{"formula": "LiTh2Te3", "sg": "P-3m1", "case": "(0001) surface plane, differently terminated", "xc": "r2SCAN+rVV10", "surface energy [J/m2]": 0.5}
{"formula": "TaSeS", "sg": "P3m1", "xc": "rev-vdW-DF2", "density [g/cm³]": 7.78, "energy above competing phases [meV/atom]": 30, "states at Fermi level [per eV per atom]": 0.58}
{"formula": "CdSc2S4 thiospinel", "xc": "hybrid DFT (HSE06)", "computed least direct gap [eV]": 1.97, "experiment": "band gap 2.3 eV (spinel)"}
{"formula": "TiNbIr6", "sg": "P4/mmm", "xc": "DFT (r2SCAN)", "volume [Å³/atom]": 15}
{"formula": "La3PtGe2", "sg": "Pnma", "xc": "DFT (r2SCAN)", "formation energy [eV/atom]": -1.0}
{"formula": "La2Os2Br", "sg": "P-6m2", "xc": "DFT (r2SCAN)", "density [g/cm³]": 8.86, "cohesive energy [eV/atom]": 5.90, "states at Fermi level [per eV per atom]": 1.147}
{"formula": "Cu3FeSe4", "sg": "P-43m", "xc": "DFT (r2SCAN)", "formation energy [eV/atom]": -0.3}
{"formula": "Na10Li18Si7O28", "sg": "P1", "xc": "DFT (r2SCAN)", "formation energy [eV/atom]": -2.4}
{"formula": "Pt6Tl2P", "sg": "I4/mmm", "xc": "DFT (r2SCAN)", "density [g/cm³]": 16.96, "energy above competing phases [meV/atom]": 49, "cohesive energy [eV/atom]": 4.84, "states at Fermi level [per eV per atom]": 0.38}
{"formula": "BiThI7", "sg": "C2/m", "case": "Pb on Bi's site", "xc": "r2SCAN+rVV10, against HSE06's band edges", "defect's donor level, below the conduction-band bottom [eV]": 2.93, "defect's acceptor level, above the valence-band top [eV]": 0.70, "defect's deepest level, from the nearer band edge [eV]": 0.70}
{"formula": "HoRhZn", "sg": "Pnma", "case": "(210) surface plane", "xc": "RPBE", "adsorption energy of C by RPBE [eV]": 3.25}
{"formula": "BaY2IrPt", "sg": "Pmmn", "case": "(001) surface plane", "xc": "r2SCAN+rVV10", "surface energy [J/m2]": 0.3}
{"formula": "EuCd2Sb2", "sg": "P-3m1", "case": "face: (0 0 1)", "xc": "a learned potential, on slabs that it relaxed and DFT didn't", "mean surface energy of the equilibrium shape, from slabs that a learned potential relaxed and DFT didn't [J/m²]": 0.47, "share of the equilibrium shape on its main form of face, from slabs that a learned potential relaxed and DFT didn't [%]": 85, "flatness of the equilibrium shape, from slabs that a learned potential relaxed and DFT didn't": 1.04, "elongation of the equilibrium shape, from slabs that a learned potential relaxed and DFT didn't": 1, "sphericity of the equilibrium shape, from slabs that a learned potential relaxed and DFT didn't": 0.84, "share of the equilibrium shape on {001}, from slabs that a learned potential relaxed and DFT didn't [%]": 15}
{"formula": "CsKSi2H6", "sg": "R-3m", "xc": "DFT (r2SCAN)", "formation energy [eV/atom]": -0.2}
{"formula": "Ru2GaGe", "sg": "P21", "xc": "DFT (r2SCAN)", "volume [Å³/atom]": 14}
{"formula": "Na3VO4", "sg": "I-42m", "xc": "the learned potential PET-OMATPES, at its own relaxed structure and not DFT's", "volume in a learned potential, at its own relaxed structure [Å³ per atom]": 14.63, "formation energy in a learned potential, at its own relaxed structures [eV per atom]": -2.299, "energy above rivals in a learned potential, at its own relaxed structures [meV per atom]": 22, "experiment": "Na3VO4 (phase not stated): formation enthalpy -1756 kJ/mol, or -2.275 eV/atom (hexagonal)"}
{"formula": "C54 titanium digermanide", "sg": "Fddd", "case": "(101) surface plane", "xc": "DFT (r2SCAN)", "work function [eV]": 4.3}
{"formula": "SrCdClF3", "sg": "P4/nmm", "xc": "r2SCAN+rVV10", "energy above competing phases [meV/atom]": 50}
{"formula": "Tl2SnO3", "sg": "C2/m", "xc": "vdW-DF-cx", "formation energy [eV/atom]": -1.0}
{"formula": "HfO2: monoclinic HfO2 with 1 Si and 2 H added, and 1 Hf and 1 O removed, in charge state −2, structure c2a1cd", "xc": "PBEsol", "energy from the start [eV]": -2.36}
{"formula": "Gd3CNBr", "sg": "P3m1", "xc": "DFT (r2SCAN)", "remark": "the magnetic order is undecided", "net magnetic moment [μB/atom]": 3.6}
{"formula": "orthorhombic caesium calcium iodide", "xc": "PBEsol ΔSCF, scaled to measurement", "estimated energy of Ce³⁺'s lowest 4f-5d absorption [eV]": 3.39}
{"formula": "Rb2PdF6", "sg": "Fm-3m", "xc": "DFT (r2SCAN)", "net magnetic moment [μB/atom]": 0.0}
{"formula": "BaCuSb", "sg": "P63/mmc", "case": "(10-12) surface", "xc": "DFT (PBE)", "work function [eV]": 3.1}
{"formula": "LaZrSi", "sg": "I4/mmm", "xc": "r2SCAN+rVV10", "volume [Å³/atom]": 25}
{"formula": "cubic rubidium magnesium trifluoride", "xc": "r2SCAN+U ΔSCF, scaled to measurement", "estimated energy of Eu²⁺'s lowest 4f-5d absorption [eV]": 3.84}
{"formula": "LuRu2Si2", "sg": "I4/mmm", "xc": "r2SCAN+rVV10", "density [g/cm³]": 9.00, "energy above competing phases [meV/atom]": -113, "cohesive energy [eV/atom]": 6.45, "states at Fermi level [per eV per atom]": 0.43}
{"formula": "KNb(BO3)2", "sg": "R-3", "xc": "r2SCAN+rVV10", "volume [Å³/atom]": 12}
{"formula": "ThIrSb", "sg": "F-43m", "xc": "r2SCAN+D4", "formation energy [eV/atom]": -1.0}
{"formula": "layer of palladium on the (0001) face of ruthenium", "xc": "PBE", "d-band centre [eV]": -2.34, "lowest exchange energy with the second layer [eV]": 1.00, "height of OH above the scaling line [eV]": -0.08, "overpotential of oxygen reduction [V]": 0.927, "overpotential of hydrogen evolution [V]": 0.17}
{"formula": "Ni5GeTe2", "sg": "I4/mmm", "xc": "r2SCAN+rVV10", "volume [Å³/atom]": 16}
{"formula": "indium orthoarsenate", "sg": "P2/c", "case": "(010) surface plane", "xc": "r2SCAN+rVV10", "semilocal ionisation energy [eV]": 8.87, "semilocal electron affinity [eV]": 6.84}